Computed values

- CsCl-type CaHg [Pm-3m]: DFT (PBE) V/N 27 Å^3/atom
- hafnium titanium oxide HfTi3O8 [P3m1, no. 156]: GFN1-xTB (tight binding) V/N 23 Å^3/atom
- beta-MoGe2 [I4/mmm]: DFT (PBEsol) V/N 15 Å^3/atom [experiment: MoGe2 (Pnma): volume = 15.65 Å³/atom (diffraction)]
- GeSi4C4Sn [P3m1, no. 156], +2% equibiaxial strain in (10-10): MACE-MPA-0 (machine-learned potential) V/N 14 Å^3/atom
- PtMoCSn [P3m1, no. 156], P = 12 GPa: DFT (PBE) V/N 16 Å^3/atom
- strontium tin telluride SrSn3Te4 [Pm-3m, no. 221]: DFT (PBEsol) V/N 34 Å^3/atom
- CSi7 [Amm2, no. 38], +1% [010] uniaxial strain: GFN1-xTB (tight binding) V/N 19 Å^3/atom
- Si7C3 [Imm2, no. 44]: Tersoff (force field) (remark: doubtful: it relaxed to a cell whose proportions differ from the given one's by over 8%) V/N 14 Å^3/atom
- MnCoNi [P3m1]: DFT (PBEsol) V/N 10 Å^3/atom
- Mo2V2Ge3Si5 [Amm2, no. 38]: MACE-MPA-0 (machine-learned potential) V/N 14 Å^3/atom
- silver indium iodide AgInI4 [P-3m1, no. 164]: DFT-LDA V/N 32 Å^3/atom
- Sc2TaNbN4 [P-6m2], P-6m2 order with 40% unlike pairs: PET-OMAD-S (machine-learned potential) V/N 11 Å^3/atom